Computed values

Calculations on InGaAlAs₃ [Cm, no. 8] with SevenNet-0 (machine-learned potential) yield a formation energy of -0.4 eV/atom.
With SevenNet-l3i5 (machine-learned potential), we obtain for Bi2MnFeO6 [R3] (+3% biaxial strain in the (0001) plane, other dimensions held) an energy relative to the unstrained cell of 19.54 meV/atom and a mean in-plane stress, positive in tension of 7.648 GPa.
With MACE-MPA-0+D3(BJ) (machine-learned potential), we obtain for HfSSe [P3m1, no. 156] an elastic constant C44 of 10.00 GPa.
With GGA-PBEsol, we obtain for Zn2AsF [R3m] (at 15 GPa) a volume of 13 Å³/atom.
With GGA-PBEsol, we obtain for PtIr₂Al₆ [Pmmm, no. 47] (+1% biaxial strain in the (001) plane) a lattice constant a of 2.833 Å, a lattice constant b of 4.308 Å, a lattice constant c of 12.76 Å, a density of 7.905 g/cm³, a mean distance to the nearest neighbour of 2.557 Å and a shortest distance from Pt to its first shell of neighbours of 2.578 Å.
Calculations on Zr₂TiSiO₈ [I4̄m2, no. 119] (-2% biaxial strain in the (001) plane) with MACE-MPA-0 (machine-learned potential) yield a volume of 12 Å³/atom.
Calculations on GeSi2C2Sn [Imm2] with GGA-PBE yield a density of states within about 0.2 eV of the Fermi level of 0.238 states/eV per atom.
With spline MEAM (force field), we obtain for hexagonal diamond Si (-0.5% biaxial strain in the (10-10) plane) an energy relative to the unstrained cell of 0.654 meV/atom and a mean in-plane stress, positive in tension of -1.039 GPa.
Calculations on TaTiPd₂Si₄ [Pm, no. 6] (at 5 GPa) with LDA yield a density of states within about 0.2 eV of the Fermi level of 0.393 states/eV per atom.
With rev-vdW-DF2, we obtain for CrSBr [Pmmn, no. 59] a largest spin moment on one atom of 2.888 μB. When CrSBr (Pmmn) is measured, the ordered moment is 3.09 μB (orthorhombic FeOCl-type, for Cr, 1.8 K, neutron powder diffraction).
Calculations on B1 NaBr (at 3 GPa) with GGA-PBE yield a hole mass (harmonic mean over directions) of 0.889 m_e.
Calculations on Ti₂V₂CN [I4̄m2, no. 119] with GGA-PBEsol yield a formation energy of -0.9 eV/atom.
With GGA-PBEsol, we obtain for ScTaO₄ [Cmmm, no. 65] a lattice constant a of 6.660 Å, a lattice constant b of 6.852 Å, a lattice constant c of 3.112 Å, a density of 6.780 g/cm³ and a mean distance to the nearest neighbour of 1.997 Å.
Calculations on LaBiAl₂O₆ [I4̄2m, no. 121] with RPBE yield a calculated band gap of 2.6 eV.
Calculations on Ag₂AuSn [P3m1, no. 156] (+1.5% biaxial strain in the (0001) plane, other dimensions held) with vdW-DF-cx (remark: doubtful) yield a density of states within about 0.2 eV of the Fermi level of 0.305 states/eV per atom.
With GGA-PBE, we obtain for BeSO₄ [F4̄3m, no. 216] a density of 1.918 g/cm³, a mean distance to the nearest neighbour of 1.497 Å, a lattice constant a of 7.139 Å and a mean distance from the Be site to its 4 nearest neighbours of 1.619 Å. Experiment gives BeSO4 (I-4) a density of 2.44 g/cm³ (298 K).
Calculations on GeSi₅ [P3m1, no. 156] (+2.25% biaxial strain in the (0001) plane) with LDA yield a volume of 21 Å³/atom.
With LDA, we obtain for Mg₂ZnSTe₂ [P3m1, no. 156] a hole mass (harmonic mean over directions) of 0.277 m_e.
With LAK, we obtain for Co₂Ir₂NiCu₃ [P1, no. 1] (+1.6% biaxial strain in the (001) plane) a density of states within about 0.4 eV of the Fermi level of 0.709 states/eV per atom, a spin polarisation near the Fermi level of -39.22 % and a largest spin moment on one atom of 2.169 μB.
With GGA-PBE, we obtain for InAlO₃ [P6₃/mmc, no. 194] a density of 5.603 g/cm³, a mean distance to the nearest neighbour of 1.958 Å, a lattice constant a of 3.286 Å, a lattice constant c of 12.03 Å and a mean distance from the O site to its first shell of neighbours of 2.061 Å.
Calculations on HfTa3Si4 [Pmmm] (at 20 GPa) with GGA-PBEsol yield a calculated band gap of 0.0 eV.
With LDA, we obtain for CdSn₃O₄ [Cm, no. 8] a mean electron effective mass of 0.35 m_e.
With PET-OMat-S (machine-learned potential), we obtain for Zn₂AsI [R3m, no. 160] (at 2 GPa) a volume of 27 Å³/atom.
With GGA-PBEsol, we obtain for B₅N₂P₃ [Imm2, no. 44] (+3% biaxial strain in the (010) plane) an energy relative to the unstrained cell of 25.68 meV/atom and a mean in-plane stress, positive in tension of 14.46 GPa.